Simulation summary

MACE-MPA-0 (machine-learned potential) predicts that IrCo2NiSi4 (Pm) (remark: doubtful: it relaxed to a cell whose proportions differ from the given one's by over 8%; without LO-TO splitting) has a top optical phonon of 409 cm⁻¹.
GGA-PBE gives wurtzite ZnS (biaxially strained by -0.5% in the (0001) plane) a calculated band gap of 2.09 eV. As measured, unstrained ZnS (2H, P63mc) has a band gap of 3.91 eV (2 K, gap at Gamma).
vdW-DF-cx gives orthorhombic ordered Ba0.5Sr0.5ZrO3 (Cmmm) (remark: doubtful: it includes the strain energy of another functional's geometry) an energy relative to the I-42m structure of 9.14 meV/atom.
GGA-PBEsol gives rhombohedral ordered CeCd0.5Hg0.5O3 (R32) (biaxially strained by +3.6% in the (11-20) plane) a lattice constant a of 5.935 Å, a lattice constant c of 15.91 Å, a density of 7.368 g/cm³, a mean distance to the nearest neighbour of 2.181 Å, a shortest distance from O to its first shell of neighbours of 2.150 Å and a longest distance from O to its first shell of neighbours of 2.299 Å.
Stillinger-Weber (force field) predicts that tetragonal Zn6STe5 (P-4m2) has an elastic constant C44 of 27.14 GPa, a Poisson's ratio (Hill average) of 0.330, a longitudinal speed of sound in a polycrystal of 4.134 km/s, a transverse speed of sound in a polycrystal of 2.083 km/s and an elastic Debye temperature of 232.2 K.
DFT-LDA gives rhombohedral ordered CsCdI1.5Br1.5 (R-3m) a volume of 35.1 Å³ per atom.
PBE+U predicts that Ca3Fe2O5 (Immm) has a lattice constant a of 3.276 Å, a lattice constant b of 3.908 Å and a lattice constant c of 20.51 Å.
GGA-PBE gives ε1-Cu3Ge (Pmmn) (+3.6% shear strain between [001] and [100]) a density of states within about 0.2 eV of the Fermi level of 0.281 states/eV per atom, an energy relative to the unstrained cell of 2.583 meV/atom and a shear stress of 1.678 GPa.
r²SCAN predicts that orthorhombic TaCrN2 (Imm2) (remark: doubtful: it includes the strain energy of another functional's geometry) has an energy of formation of -0.90 eV per atom.
SevenNet-l3i5 (machine-learned potential) predicts that cubic Ti3Sn (Pm-3m) (-0.75% [001] uniaxial strain) has a lowest optical phonon at the zone centre (negative if imaginary) of 99.27 cm⁻¹.
DFT-LDA gives orthorhombic PtAgCuAl (Pmmm) a density of states within about 0.2 eV of the Fermi level of 0.358 states/eV per atom and a mean Fermi velocity of 7.277 10⁵ m/s.
GGA-PBEsol gives orthorhombic HFeS2 (Cmcm) a volume of 13.3 Å³ per atom.
PBE0@PBE predicts that Ba4HfO6 (R-3c) (on the lattice of Sr4HfO6) has a calculated band gap of 5.41 eV.
PET-MAD-S 1.6 (machine-learned potential) predicts that 2H-CuGaO2 (P63/mmc) (+3% biaxial strain in the (0001) plane) has a volume of 11.4 Å³ per atom. In the lab, unstrained CuGaO2 (R-3m) shows a volume of 11.32 Å³/atom (diffraction).
GGA-PBEsol gives orthorhombic MnFeCo2Ni4 (Pmm2) (under biaxial strain of +2.25% in the (001) plane, other dimensions fixed) (remark: doubtful) an energy relative to the unstrained cell of 13.26 meV/atom.
GGA-PBEsol gives cubic perovskite KSnI3 (2 GPa) (remark: doubtful: the k-mesh, or the interpolation on it, may be too coarse; without LO-TO splitting) a top optical phonon of 106 cm⁻¹.